Computed values

r2SCAN+rVV10 run on AgAu2SI (P21) finished: total magnetic moment per atom = 0.00 Bohr magnetons per atom
r2SCAN+rVV10 run on Mg2SeS (R-3m) finished: average volume per atom = 18.8 A^3/atom
r2SCAN+U run on CoFe3O6 (Cm) finished: largest site-resolved magnetic moment = 3.90 μB, magnetic energy difference ΔE = E_other − EFM (lowest-energy other order) = -270.6 meV per magnetic atom
the learned potential PET-MAD, at its own relaxed structure and not DFT's run on Rb2Y9Se9 (I4/mmm) finished: MLIP-relaxed volume = 28.44 A^3/atom, formation energy after relaxation with a machine-learned potential only = -1.781 eV atom⁻¹, energy above hull (E_hull) from relaxation with only a machine learning interatomic potential = 68 meV/atom
DFT-r2SCAN run on Li2CoAlO4 (P-3m1) finished: formation energy from the elements = -2.31 eV atom⁻¹
DFT-r2SCAN run on ScNi5 (P6/mmm) finished: largest site-resolved magnetic moment = 0.52 μB, μ0M = 0.30 T, unsigned degree of spin polarisation at EF = 50 %, magnetic energy difference ΔE = E_other − EFM (lowest-energy other order) = 26 meV per magnetic atom
DFT-PBE run on triiron tetraselenide (Pmm2) finished: theoretical band gap = 0.00 eV [expt.: Fe3Se4 (C2/m): band gap 0 eV (metallic, no gap)]
r2SCAN+rVV10 run on TlCd2Se3 (P1) finished: average volume per atom = 29.4 A^3/atom
DFT-HSE06 run on Au3AlCl6 (C2/m) finished: theoretical direct band gap = 3.18 eV
DFT-r2SCAN run on MnFePd2Pt (I41/amd) finished: largest site-resolved magnetic moment = 4.00 μB, μ0M = 0.00 T, unsigned degree of spin polarisation at EF = 0.0 %, magnetic energy difference ΔE = E_other − EFM (lowest-energy other order) = -82.9 meV per magnetic atom
DFT-r2SCAN run on strontium monoxide (Cm) finished: average volume per atom = 19.1 A^3/atom [expt.: SrO (Fm-3m): volume 17.19 Å³/atom (298 K, diffraction)]
r2SCAN+rVV10 run on K2AgPdF5 (P4/mmm) finished: total magnetic moment per atom = 0.00 Bohr magnetons per atom
DFT-r2SCAN run on Al2HfSe4 (P3m1) finished: density ρ = 4.90 g/cm3, energy relative to competing phases = 12 meV/atom, crystal binding energy relative to isolated atoms = 4.52 eV atom⁻¹
r2SCAN+rVV10 run on ThSeS (P-62m) finished: shear modulus = 48 GPa, Young's modulus = 125 GPa
r2SCAN+rVV10 run on filled beta-cristobalite-type CsTaN2 finished: density ρ = 6.53 g/cm3, crystal binding energy relative to isolated atoms = 5.84 eV atom⁻¹
DD-r2SCANH with spin-orbit coupling run on Cs2CaF4 (I4/mmm) finished: minimum direct energy gap less the fundamental gap with the dielectric-dependent hybrid DD-r²SCANH = 0.14 eV